With PBEsol, we obtain for cubic Ca6Mg2N (Fm-3m) a volume of 30 Å³/atom.
With HSE12, we obtain for Co3In2O8 (C2/m) a volume of 10 Å³/atom.
Calculations on BeAg2I4 (I-42m) with SevenNet-0 (machine-learned potential) yield a volume of 38 Å³/atom.
With r²SCAN, we obtain for tetragonal ordered MgSe0.2Te0.8 (I-4m2) a volume of 32 Å³/atom.
With r²SCAN, we obtain for tetragonal ordered Hf0.25Zr0.5Ti0.25SiO4 (P-4m2) a volume of 11 Å³/atom.
Calculations on rhombohedral Hf3Ta3Zr2V (R3) with PBEsol yield a volume of 19 Å³/atom.
Calculations on hexagonal ScPd6Pb2 (P-62m) with HISS yield a volume of 18 Å³/atom.
With r²SCAN, we obtain for rhombohedral Ca4MgIn3 (R-3m) a volume of 29 Å³/atom.
Calculations on MgCd2Hg2O5 (C2/m) with r²SCAN yield a volume of 13 Å³/atom.
Calculations on LaCuGa3 (Fmm2) with r2SCAN+D3(BJ)-ATM+SOC yield a volume of 19 Å³/atom. Measurements on LaCuGa3 (I4mm) find a volume of 19.17 Å³/atom (293 K, diffraction).
With PET-OMat-S (machine-learned potential), we obtain for tetragonal VWPd (P4/nmm) a volume of 15 Å³/atom.
Calculations on RbKCd2As2 (P-3m1) with HSE06 yield a volume of 32 Å³/atom.
Calculations on orthorhombic Ir4Co3Ru2 (Imm2) with PET-OMat-S (machine-learned potential) yield a volume of 13 Å³/atom.
Calculations on monoclinic CsK2Cr3Te6 (C2/m) with MACE-MPA-0 (machine-learned potential) yield a volume of 31 Å³/atom.
With PBEsol, we obtain for orthorhombic ordered MgHf0.5Zr1.5In (Fmmm) a volume of 21 Å³/atom.
With MACE-MPA-0+D3(BJ) (machine-learned potential), we obtain for In2S2Se (R-3m) a volume of 23 Å³/atom.
Calculations on PtCuAl4 (C2/m) with PET-OMAD-S (machine-learned potential) yield a volume of 16 Å³/atom.
Calculations on Ti2V2Cu (Fmmm) with MACE-MPA-0 (machine-learned potential) yield a volume of 14 Å³/atom.
Calculations on Fe4Co3NiPt4 (Imm2) with MACE-MPA-0 (machine-learned potential) yield a volume of 13 Å³/atom.
With PET-OMat-S (machine-learned potential), we obtain for tetragonal CuIn5 (I4/mcm) a volume of 25 Å³/atom.
Calculations on monoclinic ZrS2 (P2_1/m) with HSE06 yield a volume of 20 Å³/atom.
With PET-MAD-S 1.6+D3(BJ) (machine-learned potential), we obtain for AsSe2 (C2/m) a volume of 26 Å³/atom.
Calculations on ScAl2 (P63/mmc) with PET-MAD-S 1.6 (machine-learned potential) yield a volume of 18 Å³/atom.
With PBEsol, we obtain for tetragonal LiMgRh8Zn2Ga4 (I4/mmm) a volume of 13 Å³/atom.
With MEAM (force field), we obtain for hexagonal VCo3 (P6_3/mmc) a volume of 11 Å³/atom. As measured, VCo3 (P6/mmm) has a volume of 11.21 Å³/atom (diffraction).
Calculations on monoclinic HfAu4Hg (C2/m) with HSE06 yield a volume of 19 Å³/atom.
Calculations on tetragonal SrMgPt2Zn (I-4m2) with PBEsol yield a volume of 20 Å³/atom.
Calculations on BiSb3O2S4 (Cm) with r²SCAN yield a volume of 22 Å³/atom.
Calculations on tetragonal AgTeCl5F (I4mm) with r²SCAN yield a volume of 30 Å³/atom.
With r²SCAN, we obtain for orthorhombic RuNiSi (Pnma) a volume of 12 Å³/atom.
Calculations on monoclinic V3Te2Se4 (Cm) with rev-vdW-DF2 yield a volume of 21 Å³/atom.
With PBEsol, we obtain for monoclinic ordered BaSn0.5Si0.25Ge2.25 (Cm) a volume of 25 Å³/atom.